First-principles data

Al2Pb [#225]; PET-OMat-S (machine-learned potential) (remark: without LO-TO splitting); top zone-centre optical mode 160 cm⁻¹
TiCu [R-3m]; EAM (force field) (remark: doubtful: it relaxed to a cell whose proportions differ from the given one's by over 8%; without LO-TO splitting); top zone-centre optical mode 283 cm⁻¹
Ag2LiScCl6 [#225]; PET-OMat-S (machine-learned potential) (remark: without LO-TO splitting); top zone-centre optical mode 320 cm⁻¹
cubic InP [#216], +1% (001) biaxial strain; PET-OMat-S+D3(BJ) (machine-learned potential) (remark: without LO-TO splitting); top zone-centre optical mode 294 cm⁻¹ [measured: unstrained InP (zinc blende, F-43m): highest zone-centre phonon = 305 cm⁻¹ (single crystal, 300 K, Raman scattering)]